r²SCAN, of the electrons alone, at long wavelengths gives CaZn(SCN)4 (I-4) a refractive index n of 1.770 and a birefringence Δn of 0.416.

r²SCAN, of the electrons alone, at long wavelengths predicts that Na3TbCl6 (R3) has a refractive index n of 1.600 and a birefringence Δn of 0.001.

Measurements on NaAlSiO4 (nepheline, P63) find a refractive index of 1.542 (at 589 nm) and a size of the birefringence of 0.005 (single crystal, at 589 nm). r²SCAN, of the electrons alone, at long wavelengths gives NaAlSiO4 (P1) a refractive index n of 1.509 and a birefringence Δn of 0.002.

r²SCAN, of the electrons alone, at long wavelengths gives Na3TlF6 (P2_1/c) a refractive index n of 1.459 and a birefringence Δn of 0.019.

r²SCAN, of the electrons alone, at long wavelengths gives CsIBr2 (R-3m) a refractive index n of 1.879 and a birefringence Δn of 0.586.

As measured, LiNbO3 (R3c) has a refractive index of 2.286 (single crystal, n0) and a size of the birefringence of 0.09 (single crystal, at 589 nm). r²SCAN, of the electrons alone, at long wavelengths gives ilmenite-type LiNbO3 (R-3) a refractive index n of 2.037 and a birefringence Δn of 0.386.

r²SCAN, of the electrons alone, at long wavelengths predicts that Sr3WO6 (R-3) has a refractive index n of 1.978 and a birefringence Δn of 0.012.

r²SCAN, of the electrons alone, at long wavelengths predicts that MgBe2P2 (P-3m1) has a refractive index n of 2.940 and a birefringence Δn of 0.024.

r²SCAN, of the electrons alone, at long wavelengths predicts that NaLiO2 (P6_3/mmc) has a refractive index n of 1.589 and a birefringence Δn of 0.149.

r²SCAN, of the electrons alone gives Li4TiO4 (Cmcm) a refractive index n of 1.759 and a birefringence Δn of 0.056.

r²SCAN, of the electrons alone, at long wavelengths gives Ca3In2N4 (C2/m) a refractive index n of 2.576 and a birefringence Δn of 0.055.

In experiments on Na2SO4 (Fddd), the refractive index is 1.5 (thenardite, at 589 nm) and the size of the birefringence is 0.013 (thenardite). r²SCAN, of the electrons alone, at long wavelengths predicts that thenardite (Na2SO4) (Fddd) has a refractive index n of 1.480 and a birefringence Δn of 0.015.

r²SCAN, of the electrons alone, at long wavelengths gives Na3Sb(AsF6)2F6 (R-3) a refractive index n of 1.369 and a birefringence Δn of 0.004.

r²SCAN, of the electrons alone, at long wavelengths predicts that ZrVO3(PO4) (P-1) has a refractive index n of 1.759 and a birefringence Δn of 0.032.

r²SCAN, of the electrons alone predicts that ZnBe3Te4 (P-43m) has a refractive index n of 2.668 and a birefringence Δn of 0.000.

Measurements on NaBiTi2O6 (alloy, R3c) find a refractive index of 2.321 (film, transmission fringes). r²SCAN, of the electrons alone, at long wavelengths predicts that NaBiTi2O6 (P1) has a refractive index n of 2.415 and a birefringence Δn of 0.108.